- KF·2H2O (space group Pmc21, #26), K vacancy defect, in the growth that favours it most: r2SCAN+rVV10 with HSE06 band edges (remark: further charges may be stable) energy of formation for net charge 0 with the electron chemical potential at the VBM 2.05 eV, energy of formation for net charge -1 with the electron chemical potential at the VBM 4.93 eV
- Y0.5Ca0.5Ge (space group Cmcm), random alloy: DFT-r2SCAN mixing energy 31.6 meV atom⁻¹, alloy interaction parameter 0.253 eV per shared site, density 4.84 g/cm³, V/V_Vegard − 1 -0.6 %
- HfSnSi2O7 (space group C2, #5), In replacing Sn, in the growth that favours it most: r2SCAN with HSE06 band edges formation energy with the Fermi level at midgap 0.37 eV
- diamond cubic elemental silicon (space group Fd-3m, #227), substitutional As paired with the Cl interstitial: DFT-HSE06 E_bind (positive = bound) for (As(Si)–Cl(i))^+2 from As(Si)^+1 + Cl(i)^+1 -0.33 eV, E_bind (positive = bound) for (As(Si)–Cl(i))^0 from As(Si)^+1 + Cl(i)^0 + e⁻ 0.96 eV
- MgZnSe2 (space group R3m), interstitial Se, in the growth that favours it most: r2SCAN+rVV10 with HSE06 band edges formation energy with the Fermi level at midgap 1.68 eV
- CrTa2Se6 (space group C2/m, #12), (20-1) surface plane, top layer 3 Se, then CrTa2: r2SCAN+rVV10 local magnetic moment of the topmost Cr atoms 2.71 μ_B
- zirconium tritelluride (space group P21/m, #11), neutral Te vacancy defect, site 2e at 0.07 0.25 0.83, Te-rich: r2SCAN+rVV10 energy of formation with atoms fixed at their unrelaxed positions 1.24 eV, total moment difference (final − initial) 0.0 μ_B
- AgIr(SO4)2 (space group C2/m, #12), N replacing O, site 8j at 0.02 0.26 0.29: r2SCAN with HSE06 band edges unpaired electron number in the q = +1 state 0.00, unpaired electron number in the q = 0 state 1, unpaired electron number in the q = -1 state 0.00
- cubic tantalum mononitride, dilute-limit Cu incorporation: DFT-r2SCAN (remark: it replaces Ta; with a chemical potential of -0.6 eV for the replaced atom) dissolution energy from the elemental solute 0.52 eV
- HfS3 (space group Cmcm), (010) surface, ending in 2 S over Hf, from the bulk band edges: r2SCAN+rVV10 IP 6.04 eV
- Ca4AsNSe (space group I4mm, #107), (110) surface plane, top layer half a plane of Ca, then Ca2AsNSe, from the bulk band edges: DFT-r2SCAN IP 2.21 eV
- Ca4Ta2O9 (space group P21/c), Ta on Ca's site, site 2d at 0.5 0 0.5: r2SCAN with HSE06 band edges (remark: further charges may be stable) (+3/+2) CTL above the VBM 4.69 eV, (+3/+2) CTL below the CBM 0.88 eV, (+2/+1) CTL above the VBM 4.86 eV, (+2/+1) CTL below the CBM 0.72 eV, (+1/0) CTL above the VBM 4.97 eV, (+1/0) CTL below the CBM 0.61 eV
- Sr2CaWO6 (space group I4/m), O vacancy, site 4e at 0 0 0.27: r2SCAN with HSE06 band edges (remark: further charges may be stable; The perfect crystal gains by a distortion that a defect or a carrier set off in another calculation, so it is probably unstable at 0 K, and these numbers are for the undistorted form) (+2/+1) CTL above the VBM 3.50 eV, (+2/+1) CTL below the CBM 1.03 eV
- carbon (space group Fmmm, #69): r2SCAN+rVV10 exfoliation energy 21.8 meV Å⁻², E_exf 57 meV atom⁻¹, exfoliation energy from a more stable stacking 22.4 meV Å⁻², work function of the layer 4.26 eV, vertical distance between the top and bottom atoms of a layer 0 angstrom
- Cd(NH3)2B6O10N2H6 (space group Fdd2), (010) surface, ending in H over 2 H, N, H, H and N, from the bulk band edges: DFT-HSE06 IP 4.51 eV
- monoclinic hafnium dioxide (space group P21/c, #14), S replacing O paired with S replacing O: DFT-HSE06 (remark: the host may rearrange around S_O–S_O(+8); S_O–S_O(+8) may not be converged; a level of S_O–S_O may be missing) E_bind (positive = bound) for (S(O)–S(O))^+8 from S(O)^+4 + S(O)^+4 -1.54 eV
- Sr4BiI5 (space group C2/m), Sr vacancy, site 4i at 0.17 0 0.11, in the growth that favours it most: r2SCAN+rVV10 with HSE06 band edges (remark: further charges may be stable) energy of formation for net charge -1 with the electron chemical potential at the VBM 2.43 eV, energy of formation for net charge -2 with the electron chemical potential at the VBM 3.52 eV
- Sr6YRh(BO3)6 (space group R-3, #148), Li replacing Sr: DFT-HSE06 (remark: further charges may be stable) (0/−1) CTL above the VBM 1.04 eV, (0/−1) CTL below the CBM 3.35 eV
- CuAu-type In0.5Ga0.5P, C replacing P, in the growth that favours it most: r2SCAN with HSE06 band edges energy of formation for net charge -1 with the electron chemical potential at the VBM 2.83 eV
- CaCuSF (space group P4/nmm, #129), Cl replacing S, in the growth that favours it most: r2SCAN with HSE06 band edges (remark: further charges may be stable) formation energy with the Fermi level at midgap 1.90 eV
- Hg2(H4TeO6)(H6TeO6)·2H2O (space group P-1, #2), (010) surface plane, top layer H (out of HO), then O (out of HO), H (out of HO), H, O (out of HO) and O, from the bulk band edges: r2SCAN+rVV10 IP 5.59 eV
- Bi2In4S9 (space group P-3c1, #165), F replacing S, site 12g at 0.03 0.38 0.92, in the growth that favours it most: r2SCAN with HSE06 band edges (remark: further charges may be stable) formation energy with the Fermi level at midgap 0.08 eV
- pyrochlore lanthanum zirconium oxide, (211) surface plane, top layer half a plane of LaZr, then 2 O: DFT-r2SCAN calculated forbidden gap width at the crystal surface 2.39 eV
- PbSe0.371Te0.629 (space group Fm-3m, #225), random solid solution: r2SCAN+rVV10 mean Pb–Te NN distance 3.22 angstrom, mean Pb–Se NN distance 3.11 angstrom
- zircon-type hafnium orthosilicate, N interstitial: r2SCAN with HSE06 band edges (−1/−3) CTL above the VBM 4.75 eV, (−1/−3) CTL below the CBM 2.50 eV
- brookite titania: DFT-r2SCAN V/N 10.7 Å^3/atom [expt.: volume = 10.72 Å³/atom (diffraction)]
- ZrNBr (space group R-3m), (0001) surface, ending in Br over Zr, from the bulk band edges: r2SCAN+rVV10 conduction band minimum below the vacuum level 4.66 eV
- niobium monophosphide (space group I41md, #109), (103) surface plane, top layer Nb, then NbP: DFT-r2SCAN workfunction 3.80 eV
- Ni3Al7 (space group Im-3m, #229), (111) surface plane, top layer Al, then Ni3Al3: DFT-r2SCAN Al surface-atom displacement along the outward normal, referenced to the slab center -0.20 angstrom
- alpha-vanadia, Nb replacing vanadium: r2SCAN+rVV10 with HSE06 band edges (remark: further charges may be stable) unpaired electron number in the q = +3 state 1, unpaired electron number in the q = 0 state 0.00
- ZB gallium(III) arsenide, C replacing As paired with the Li interstitial: DFT-r2SCAN E_bind (positive = bound) for (C(As)–Li(i))^0 from C(As)^-1 + Li(i)^+1 0.24 eV
- potassium chromate(VI) (space group Pnma, #62), (001) surface plane, top layer K, then 2 O, from the bulk band edges: DFT-r2SCAN conduction band minimum below the vacuum level 2.48 eV